DFT results

MACE-MPA-0 (machine-learned potential) run on ordered Mg₃Sb₁.₅As₀.₅ (R3̄m) finished: Hill-averaged shear modulus G_H = 17.48 GPa, VRH Young's modulus = 45.88 GPa, c11 = 61.70 GPa, c12 = 27.68 GPa, c13 = 26.76 GPa, c33 = 83.16 GPa
DFT-PBEsol run on NbZrO₄ (P4̄m2), -2.4% isotropic strain within the (001) plane finished: a = 3.473 angstrom, unit-cell edge length c = 5.131 angstrom, theoretical density = 6.658 g/cc, mean nearest-neighbour distance = 2.035 angstrom, minimum distance from Zr to its nearest neighbors = 2.052 angstrom, maximum distance from Zr to its first-shell neighbors = 2.052 angstrom
DFT-PBE run on BeZnO2 (P3m1), -0.5% uniaxial strain along [1-100] (remark: without LO-TO splitting) finished: highest Γ-point phonon frequency = 821 1/cm
SevenNet-0 (machine-learned potential) run on ordered In₀.₅Ga₀.₅As₀.₅Sb₀.₅ (Pmn2₁) finished: heat of formation = -0.19 eV atom⁻¹
DFT-PBE run on Y₂GeSiO₇ (Cm), under uniaxial strain of +3% in the [001] direction finished: atomic volume = 14.1 Å^3/atom
DFT-PBE run on Ca2Cu3O5 (Immm) finished: heat of formation = -1.48 eV atom⁻¹
DFT-PBE run on Pb2ZnS3 (P-3m1) finished: a = 4.006 angstrom, unit-cell edge length c = 20.05 angstrom, theoretical density = 6.864 g/cc, mean nearest-neighbour distance = 2.828 angstrom
DFT-PBE run on ordered GaP₀.₂₅As₀.₇₅ (R3m), -0.5% isotropic strain within the (0001) plane finished: a = 4.001 angstrom, unit-cell edge length c = 39.49 angstrom, theoretical density = 4.865 g/cc, mean nearest-neighbour distance = 2.440 angstrom, minimum distance from Ga to its nearest neighbors = 2.388 angstrom, maximum distance from Ga to its first-shell neighbors = 2.488 angstrom
DFT (LDA) run on Fe3Co2Pt (P-3m1) finished: atomic volume = 11.4 Å^3/atom
DFT-r2SCAN run on NbMoS₃ (P2₁/m) finished: minimum distance from S to its nearest neighbors = 2.331 angstrom, maximum distance from S to its first-shell neighbors = 2.793 angstrom
HSEsol run on HfSe2, sheet finished: computed bandgap = 1.33 eV
PBE+D3(BJ) run on 1T-PtSe₂, [11̄00] axis strained by -3%, remaining dimensions unchanged finished: DOS near E_F (about ±0.2 eV) = 0.250 states/eV per atom, elastic strain energy = 11.32 meV/atom, uniaxial stress (+ tensile, − compressive) = -6.249 GPa
revPBE run on Pt₂CuAl₆ (I4/mmm) finished: DOS near E_F (about ±0.2 eV) = 0.366 states/eV per atom
DFT-PBE run on NbWS₄, ultrathin sheet, +2% in-plane uniaxial strain perpendicular to the shortest lattice vector, other dimensions fixed finished: DOS near E_F (about ±0.2 eV) = 0.439 states/eV per atom
DFT-PBEsol run on Ta₂O₅ (Pmmn), +2.25% isotropic strain within the (001) plane (remark: doubtful) finished: computed bandgap = 2.12 eV [experimental value: unstrained Ta2O5 (phase not stated): band gap = 4.2 eV (300 K)]
DFT-PBE run on In₅AlSb₆ (Cm), [010] axis strained by +1.5%, remaining dimensions unchanged finished: elastic strain energy = 1.477 meV/atom, uniaxial stress (+ tensile, − compressive) = 0.918 GPa
HSEsol run on MnCl₂ (C2/m) finished: magnetization M = 0.00 μB per atom
SevenNet-l3i5 (machine-learned potential) run on Hf4VC5 (R-3m) finished: compression modulus = 247 GPa
DFT-PBEsol run on AuBiCr₂O₆ (Pmm2) finished: DOS near E_F (about ±0.2 eV) = 0.341 states/eV per atom, spin polarisation in the vicinity of the Fermi level = 99.23 %, maximum local spin moment = 1.911 μ_B
DFT-PBE run on HgSO₄ (Pmn2₁) (remark: doubtful) finished: hole conductivity effective mass (directional harmonic mean) = 1.500 mₑ
DFT-PBE run on Fe5B2Si (I4/mcm), +0.75% uniaxial strain along [001] finished: avg. transverse strain ε_T = -0.220 %
AM05+SOC run on Ge₂Bi₂SeTe₄ (Cm) (remark: doubtful: it includes the strain energy of another functional's geometry) finished: heat of formation = -0.10 eV atom⁻¹
DFT-HSE06 run on FeSi-type RuSi, (001)-plane biaxial strain: +3%, cell clamped out of plane (remark: doubtful: the step to a band edge, which was taken from another method's bands, may not hold here) finished: computed lowest direct band-gap energy E_dir = 0.750 eV [experimental value: unstrained RuSi (P213): band gap = 0.26 eV (electrical transport)]
WC run on ordered Zn₀.₇₅Cd₀.₂₅S₀.₅Se₀.₂₅Te₀.₂₅ (Cm) finished: computed bandgap = 0.33 eV